DFT results

With PBEsol, we obtain for CaBeZn2S4 (P3m1) a volume of 20 Å3/atom.
With PET-OMat-S+D3(BJ) (machine-learned potential), we obtain for monoclinic SiAs (C2/m) (at 1.5 GPa) a volume of 21 Å3/atom.
Calculations on trigonal Ag2GeSTe2 (P3m1) with r²SCAN yield a volume of 23 Å3/atom.
With r²SCAN, we obtain for Ga2Sc3N5 (R3m) a volume of 13 Å3/atom.
Experimentally, unstrained ZrPtGe (Pnma) has a volume of 16.91 Å³/atom (295 K, diffraction). With PET-OMat-S (machine-learned potential), we obtain for cubic ZrPtGe (F-43m) (-3% (001) biaxial strain) a volume of 19 Å3/atom.
Calculations on orthorhombic Sc2TaPt3 (Immm) with HISS yield a volume of 18 Å3/atom.
Calculations on tetragonal Cr3CoSn2 (P4mm) with PET-OMat-S (machine-learned potential) yield a volume of 15 Å3/atom.
As measured, unstrained Li2O (Fm-3m) has a volume of 8.23 Å³/atom (diffraction). Calculations on cubic Li2O (Fm-3m) (uniaxially strained by -0.5% along [001]) with PBEsol yield a volume of 8 Å3/atom.
Calculations on Cu2Hg2In2Te3S3 (P1) with PBEsol yield a volume of 26 Å3/atom.
With MS2, we obtain for tetragonal InAl2BN4 (P-42m) (+1% (001) biaxial strain) a volume of 10 Å3/atom.
Calculations on trigonal MgCdSSe (P3m1) (P = 8 GPa) with r²SCAN yield a volume of 23 Å3/atom.
Calculations on Mg2Y3Hf (P4/mmm) with MACE-MPA-0 (machine-learned potential) yield a volume of 27 Å3/atom.